Calculated properties

Ga3IrCa [I4mm] | DFT-r2SCAN | volume: 19.2 Å³/atom
Ga3Na2KTe6 [C2/m] | WC | volume: 28.5 Å³/atom
Al2In3N3P2 [Cm] | DFT-r2SCAN | volume: 16.7 Å³/atom
Sc3GeS2 [P-3m1] | DFT-PBEsol | volume: 18.1 Å³/atom
SnPbGe4Si10 [Amm2] | DFT-r2SCAN | volume: 22.5 Å³/atom
Sc6GeTe3S2 [C2] | HISS | volume: 21.9 Å³/atom
VMnB6 [Cm] | HSEsol | volume: 7.4 Å³/atom
Bi2Ir [C2/m] | DFT-PBEsol | volume: 25.2 Å³/atom
Ni12WRe2 [I4/m] | MACE-MPA-0 (machine-learned potential) | volume: 11.7 Å³/atom
Pb8S2TeSe5 [I4/mmm] | DFT-r2SCAN | volume: 29.5 Å³/atom
BaSrZnBi2 [Cmc21] | DFT-r2SCAN | volume: 35.8 Å³/atom
antifluorite potassium oxide | AFQMC | volume: 21.6 Å³/atom [measured: volume = 22.22 Å³/atom (diffraction)]
Al4PAsSb2 [Amm2] | DFT-r2SCAN | volume: 25.4 Å³/atom
Al2PAs [I-42d] | DFT-PBEsol | volume: 21.6 Å³/atom
NiNbTaSi2 [Cm] | DFT-HSE06 | volume: 14.0 Å³/atom
C3N2H4I [C2/m] | r2SCAN+D4 | volume: 12.5 Å³/atom
SnCd2Pb2Se5 [R-3m] | PET-OMAD-S (machine-learned potential) | volume: 25.4 Å³/atom
Pt2Ni2Rh [C2/m] | DFT-PBEsol | volume: 13.0 Å³/atom
RbCaCO3F [P-6m2] | SevenNet-0 (machine-learned potential) | volume: 15.7 Å³/atom [measured: RbCaCO3F (P-62m): volume = 15.51 Å³/atom (293 K, diffraction)]
Cs2PoI6 [Fm-3m] | DFT-r2SCAN | volume: 48.0 Å³/atom [measured: volume = 45.52 Å³/atom (diffraction)]
ZnCuScMg [F-43m] | DFT-r2SCAN | volume: 16.7 Å³/atom
W2Se3Te [Pm] | rev-vdW-DF2 | volume: 22.7 Å³/atom
AlAg [Pm-3m] | DFT-HSE06 | volume: 16.8 Å³/atom [measured: AlAg (R-3m): volume = 17.18 Å³/atom (diffraction)]
Ga5PAs2Sb2 [I-4m2] | DFT-r2SCAN | volume: 24.5 Å³/atom
Rh3Co4 [R3m] | DFT-r2SCAN (remark: doubtful) | volume: 12.4 Å³/atom
CdNaRbSe2 [Cccm] | SevenNet-0 (machine-learned potential) | volume: 31.7 Å³/atom
Al3Ir6Y2B [P-6m2] | PET-OMat-S (machine-learned potential) | volume: 16.3 Å³/atom
Zr4Se3Te5 [Pm] | rev-vdW-DF2 | volume: 28.2 Å³/atom
CuLaO3 [Ama2] | DFT-HSE06 | volume: 13.8 Å³/atom [measured: CuLaO3 (P4/mmm): volume = 11.59 Å³/atom (diffraction)]
ZrHf4STe9 [Cm] | rVV10 | volume: 30.7 Å³/atom
Al2Ga3P4Sb [R3m] | MACE-MPA-0 (machine-learned potential) | volume: 22.3 Å³/atom
Cu3NiCoPt [Cm] | EAM (force field) | volume: 11.6 Å³/atom